Calculated properties

Ni2Te (Cmcm) (+1.5% biaxial strain in the (010) plane, other dimensions held) was studied in r2SCAN+rVV10, where its density of states within about 0.2 eV of the Fermi level equals 1.084 states/eV per atom, its energy relative to the unstrained cell equals 3.010 meV/atom and its mean in-plane stress, positive in tension equals 1.619 GPa. Ba2BiI (R-3m, rhombohedral) was studied in HSE06, where its calculated band gap equals 1.48 eV. Within HSE06, ordered Ba0.5Ca0.5Pd2Zn2 (Cmmm, orthorhombic) is found to have an energy of formation of -0.60 eV per atom. Within DD-RSH-CAM, monoclinic hafnium oxide (P21/c, monoclinic) is found to have a calculated smallest direct gap of 6.754 eV. In the lab, HfO2 (P21/c) shows a smallest direct gap of 5.61 eV (monoclinic, powder, 300 K, diffuse reflectance). Within PBEsol, Mg3SnSe4 (P4/mmm) is found to have a lowest optical phonon at the zone centre (negative if imaginary) of 48.03 cm⁻¹. Within HSE06, CdIn2PbO6 (R3, rhombohedral) is found to have a calculated band gap of 1.76 eV. Within PBEsol+U, BaTiV2O8 (P-3m1, trigonal) is found to have a calculated band gap of 2.66 eV. magnesium aluminate spinel (-2% biaxial strain in the (110) plane) was studied in PET-OMAD-S (machine-learned potential), where its volume equals 9.3 Å³ per atom. In experiments on unstrained MgAl2O4 (Fd-3m), the volume is 9.45 Å³/atom (diffraction).